Within r²SCAN0, rhombohedral Bi2Te3 (R-3m) is found to have a C33 of 17.6 GPa, a C44 of 7.7 GPa and a C66 of 24.2 GPa. Experimentally, it has a C33 of 52 GPa (Brillouin scattering near the c axis), a C44 of 27.38 GPa (single crystal, 300 K) and a C66 of 23.35 GPa (single crystal, 300 K, sound velocity).

Within revPBE+D3, cadmium(II) chloride (R-3m, rhombohedral) is found to have an average volume per atom of 24.8 Å³/atom. In the lab, it shows a volume of 24.94 Å³/atom (diffraction).

Within BLYP, Ta₂Ba₃Se₉ (P2₁/c, monoclinic) (remark: it relaxed far from the starting structure) is found to have an average volume per atom of 34.6 Å³/atom. Measurements on it find a volume of 28.37 Å³/atom (273 K, diffraction).

neodymium aluminum oxide perovskite (R-3c, rhombohedral) (on the r2SCAN+D4 structure) was studied in r²SCAN (remark: of the electrons alone, at long wavelengths), where its refractive index (RI) equals 2.06 and its optical birefringence equals 0.0276.

scheelite SrWO4 (I41/a) was studied in r²SCAN0, where its ω_max(Γ) with LO-TO splitting equals 975 cm^-1.

Within MACE-MPA-0 (a learned potential that was trained on PBE), at its own relaxed structure and not DFT's, Heusler Co2FeGe (Fm-3m) is found to have an average volume per atom of 11.8 Å³/atom.

Within HSE06+D3, cubic scandium(III) oxide is found to have a C33 of 301 GPa, a C44 of 97.9 GPa and a C66 of 97.9 GPa.

Within BLYP, hcp cadmium metal (P6₃/mmc, hexagonal) is found to have a lattice parameter along the a axis of 3.059 Å and a unit-cell parameter c of 6.729 Å. As measured, it has a = 2.98, c = 5.62 Å (hexagonal).

Within rVV10, filled skutterudite Ru₄PrP₁₂ is found to have a G_iso of 96.3 GPa, an isotropic modulus of elasticity E of 238 GPa, an isotropic Poisson ratio ν of 0.235, a C11 of 274 GPa, a C12 of 87.0 GPa and a C13 of 87.0 GPa.

Cr3Si (Pm-3n) was studied in B3LYP, where its G_iso equals 59.7 GPa, its isotropic modulus of elasticity E equals 145 GPa and its isotropic Poisson ratio ν equals 0.219. When it is measured, the shear modulus is 137 GPa, the Young's modulus is 350 GPa and the Poisson's ratio is 0.286.

nickel thiophosphate (C2/m, monoclinic) was studied in BLYP (remark: it relaxed far from the starting structure), where its lattice parameter along the a axis equals 5.979 Å, its lattice parameter b equals 10.351 Å, its unit-cell parameter c equals 12.656 Å and its interaxial angle β equals 100.00 °. In the lab, it shows a = 5.816, b = 10.074, c = 6.621 Å (monoclinic layered, single crystal, 293 K, single-crystal XRD, on the paper's own axes).

Within DD-r²SCANH with spin-orbit coupling, RbH₃Se₂O₆ (P2₁2₁2₁, orthorhombic) (on the r2SCAN structure) is found to have a calculated smallest direct gap of 7.72 eV. In the lab, it shows an optical gap of 4.84 eV (single crystal, 293 K, optical absorption edge).